Computed values

Crystal; Symmetry; System; Method; Remark; Result; observed
Re2MoS4Se2; P-6m2, #187; -; rVV10; without LO-TO splitting; highest-frequency Γ mode without LO–TO splitting 348 1/cm; -
Pb4ZnS5; I4; -; r2SCAN; doubtful; hole effective mass (harmonic mean over directions) 0.457 m0; -
In2Ga2PAs3; P3m1; -; GW (G₀W₀@r2SCAN); -; calculated Eg^dir 0.541 eV; -
Ge2SnTe4; C2/m, #12; -; HSE06; -; DOS near EF (about ±0.4 eV) 0.320 states/eV per atom; -
RhAsSe; P213, #198; +0.75% biaxial strain in the (111) plane; MN12-SX; -; calculated Eg^dir 2.283 eV; -
H; P63/mmc, #194; at 2 GPa; LDA; -; volume per atom 6 Å³ per atom; -
Ba2Cu3Ag; Cm, #8; -; r2SCAN; -; volume per atom 26 Å³ per atom; -
MoAg; Amm2, #38; -; r2SCAN-L; doubtful: it includes the strain energy of another functional's geometry; ΔEf 0.5 eV/atom; -
PtTe2; Fd-3m, #227; -; PBEsol; -; volume per atom 29 Å³ per atom; PtTe2 (P-3m1): volume = 24.43 Å³/atom (diffraction)
GaAs; P42/mnm, #136; +2.4% biaxial strain in the (001) plane; HSE06; -; "calculated Eg^dir 1.003 eV; strain energy per atom 11.25 meV per atom; direction-averaged in-plane stress σip (positive for tension) 3.026 GPa"; unstrained GaAs (F-43m): band gap = 1.42 eV (300 K, bulk)
Ta4W2Ru3; P-3m1; -; LDA; -; volume per atom 15 Å³ per atom; -
CsLi2Au3Br6; C2/m; -; r2SCAN; doubtful: two programs disagree under PBEsol; "nearest-neighbor distance averaged over all atoms 2.552 Å; lattice constant c 8.115 Å"; -
MgLa3Y2; P4/mmm, #123; -; AM05+U; -; calculated band gap 0.0 eV; -
SrGe4Se2S3; Immm; -; PBEsol; without LO-TO splitting; highest-frequency Γ mode without LO–TO splitting 307 1/cm; -
BaMoF6; R-3; -; optB88-vdW; doubtful: it includes the strain energy of another functional's geometry; ΔEf -3.1 eV/atom; -
TaZrC; P3m1, #156; on the lattice of HfZrC; HSE06; -; calculated band gap 0.0 eV; -